Calculations on a sheet of VWSe4 (on the lattice of NbWSe4) with WC yield a D(E) averaged from about 0.2 eV below to about 0.2 eV above E_F of 0.627 states/eV per atom.
Calculations on trigonal InAu2Sb3 (P3m1, no. 156) (at 1.5 GPa) with rSCAN yield a D(E) averaged from about 0.2 eV below to about 0.2 eV above E_F of 0.468 states/eV per atom.
Calculations on orthorhombic LiGe3O4 (Cmmm, no. 65) (at 20 GPa) with PBE yield a D(E) averaged from about 0.2 eV below to about 0.2 eV above E_F of 0.195 states/eV per atom.
Calculations on tetragonal Sr2ZrRuO6 (P4/mmm, no. 123) with WC (remark: not the ground state) yield a D(E) averaged from about 0.2 eV below to about 0.2 eV above E_F of 0.340 states/eV per atom, a spin polarisation near the Fermi level of -14.64 % and a highest spin magnetic moment among all atomic sites of 1.153 Bohr magnetons.
With PBE, we obtain for trigonal ZrReS3Te (P3m1, no. 156) (on the lattice of MoReS3Te) a D(E) averaged from about 0.2 eV below to about 0.2 eV above E_F of 0.974 states/eV per atom.
Calculations on monoclinic PtNiGe2 (P2_1/m, no. 11) (+1.5% biaxial strain in the (001) plane, other dimensions held) with optB88-vdW yield a D(E) averaged from about 0.2 eV below to about 0.2 eV above E_F of 0.388 states/eV per atom, an energy difference ΔE with respect to the unstrained lattice of 6.940 meV/atom and an average in-plane stress (tensile positive) of 4.424 GPa.
Calculations on fcc titanium with TPSS yield a D(E) averaged from about 0.2 eV below to about 0.2 eV above E_F of 1.680 states/eV per atom and an average electron speed at the Fermi level of 3.346 10⁵ m/s.
Calculations on BaPd2P2 (P4/mmm) with r²SCAN yield a D(E) averaged from about 0.2 eV below to about 0.2 eV above E_F of 0.234 states/eV per atom.
With r²SCAN, we obtain for tetragonal Sr2TiNbO6 (P4/mmm, no. 123) (+2.4% biaxial strain in the (100) plane) a D(E) averaged from about 0.2 eV below to about 0.2 eV above E_F of 0.228 states/eV per atom, an energy difference ΔE with respect to the unstrained lattice of 14.65 meV/atom and an average in-plane stress (tensile positive) of 7.769 GPa.
Calculations on CoAu2InBi (P3m1) with WC yield a D(E) averaged from about 0.2 eV below to about 0.2 eV above E_F of 1.006 states/eV per atom, a spin polarisation near the Fermi level of -57.30 % and a highest spin magnetic moment among all atomic sites of 1.738 Bohr magnetons.
Calculations on TaZrCN (P3m1) (-2.4% uniaxial strain along [1-100]) with LDA+SOC yield a D(E) averaged from about 0.2 eV below to about 0.2 eV above E_F of 0.676 states/eV per atom and an average electron speed at the Fermi level of 3.076 10⁵ m/s.
With PBE, we obtain for orthorhombic PdAuSn8 (C222, no. 21) (+1.5% biaxial strain in the (001) plane, other dimensions held) (remark: doubtful) a D(E) averaged from about 0.2 eV below to about 0.2 eV above E_F of 0.442 states/eV per atom.
With PBEsol, we obtain for rhombohedral YFO (R-3c, no. 167) (on the lattice of YAlO3) a D(E) averaged from about 0.2 eV below to about 0.2 eV above E_F of 0.704 states/eV per atom, a spin polarisation near the Fermi level of -61.31 % and a highest spin magnetic moment among all atomic sites of 2.072 Bohr magnetons.
Calculations on rhombohedral SnSSe (R3m, no. 160) (on the lattice of WSSe) with optB88-vdW yield a D(E) averaged from about 0.2 eV below to about 0.2 eV above E_F of 0.689 states/eV per atom and an average electron speed at the Fermi level of 6.063 10⁵ m/s.
With LDA, we obtain for hcp yttrium (P6_3/mmc, no. 194) a D(E) averaged from about 0.2 eV below to about 0.2 eV above E_F of 1.900 states/eV per atom and an average electron speed at the Fermi level of 2.612 10⁵ m/s.
Calculations on Hf2Nb2CrN5 (I4/mmm) (+2.4% biaxial strain in the (001) plane, other dimensions held) with PBE yield a D(E) averaged from about 0.2 eV below to about 0.2 eV above E_F of 0.440 states/eV per atom, a spin polarisation near the Fermi level of 4.30 % and a highest spin magnetic moment among all atomic sites of 2.291 Bohr magnetons.
With r²SCAN, we obtain for shandite-type Rh3Pb2Se2 a D(E) averaged from about 0.2 eV below to about 0.2 eV above E_F of 0.434 states/eV per atom and a melting point of 1126 K. Experimentally, it has a melting point of 1121 K (powder, DTA peak in sealed silica ampoule).
Calculations on tetragonal Ni3Cu2Al5 (P4/mmm, no. 123) (-3% uniaxial strain along [110]) with WC (remark: doubtful: the k-mesh, or the interpolation on it, may be too coarse) yield a D(E) averaged from about 0.2 eV below to about 0.2 eV above E_F of 0.275 states/eV per atom.
With optB88-vdW, we obtain for orthorhombic HfNiSi2 (Pmma, no. 51) a D(E) averaged from about 0.2 eV below to about 0.2 eV above E_F of 0.429 states/eV per atom.
Calculations on tetragonal Fe4CoPt5 (P4/mmm, no. 123) (-2.25% uniaxial strain along [100], other dimensions held) with PBEsol yield a D(E) averaged from about 0.2 eV below to about 0.2 eV above E_F of 0.730 states/eV per atom, a spin polarisation near the Fermi level of -38.88 %, a highest spin magnetic moment among all atomic sites of 2.832 Bohr magnetons and a σ_uniaxial (tensile > 0) of -11.88 GPa.
With r2SCAN+rVV10, we obtain for cubic PbAl2SnO6 (Fm-3m, no. 225) (on the lattice of PbV2SnO6) a D(E) averaged from about 0.2 eV below to about 0.2 eV above E_F of 0.609 states/eV per atom.
With PBE, we obtain for Hf3Zr3C4 (P3m1) (on the lattice of Hf3Ti3C4) a D(E) averaged from about 0.2 eV below to about 0.2 eV above E_F of 0.184 states/eV per atom.
With PBE, we obtain for cubic Co2PtGe (Fm-3m, no. 225) a D(E) averaged from about 0.2 eV below to about 0.2 eV above E_F of 1.141 states/eV per atom, an average electron speed at the Fermi level of 2.537 10⁵ m/s, a spin polarisation near the Fermi level of -59.21 % and a highest spin magnetic moment among all atomic sites of 1.362 Bohr magnetons.
Calculations on Li4NbO4 (I4/m) (+3% uniaxial strain along [100]) with PBE (remark: doubtful) yield a D(E) averaged from about 0.2 eV below to about 0.2 eV above E_F of 0.029 states/eV per atom.
With PBE, we obtain for tetragonal RuCuAg (I4mm, no. 107) (+1.5% biaxial strain in the (110) plane, other dimensions held) a D(E) averaged from about 0.2 eV below to about 0.2 eV above E_F of 0.923 states/eV per atom and an average electron speed at the Fermi level of 3.846 10⁵ m/s.
Calculations on rhombohedral Si7C3 (R3m, no. 160) (-0.75% biaxial strain in the (0001) plane) with GFN1-xTB (tight binding) yield a D(E) averaged from about 0.2 eV below to about 0.2 eV above E_F of 0.134 states/eV per atom, an energy difference ΔE with respect to the unstrained lattice of 1.363 meV/atom and an average in-plane stress (tensile positive) of -1.788 GPa.
With PBE+D3, we obtain for CuZnCl4 (P-4m2) (-0.75% biaxial strain in the (001) plane) a D(E) averaged from about 0.2 eV below to about 0.2 eV above E_F of 0.434 states/eV per atom, a spin polarisation near the Fermi level of -92.70 % and a highest spin magnetic moment among all atomic sites of 0.483 Bohr magnetons.
Calculations on MnPbF6 (P4/mmm) (on the lattice of HgPbF6) with PBE yield a D(E) averaged from about 0.2 eV below to about 0.2 eV above E_F of 0.165 states/eV per atom, a spin polarisation near the Fermi level of 29.20 % and a highest spin magnetic moment among all atomic sites of 3.418 Bohr magnetons.
Calculations on monoclinic IrPt2NiSi4 (Pm, no. 6) (-0.5% biaxial strain in the (010) plane) with PBE yield a D(E) averaged from about 0.2 eV below to about 0.2 eV above E_F of 0.247 states/eV per atom.
Calculations on tetragonal CuIn2Te4 (I-4, no. 82) (+1% biaxial strain in the (100) plane) with PBE yield a D(E) averaged from about 0.2 eV below to about 0.2 eV above E_F of 0.530 states/eV per atom.
With r²SCAN, we obtain for Hf2Zr2TiN5 (R-3m) (+1% biaxial strain in the (0001) plane) a D(E) averaged from about 0.2 eV below to about 0.2 eV above E_F of 0.363 states/eV per atom.
With PBEsol, we obtain for orthorhombic TiCoNiAl (Pmmm, no. 47) a D(E) averaged from about 0.2 eV below to about 0.2 eV above E_F of 0.781 states/eV per atom and an average electron speed at the Fermi level of 3.289 10⁵ m/s.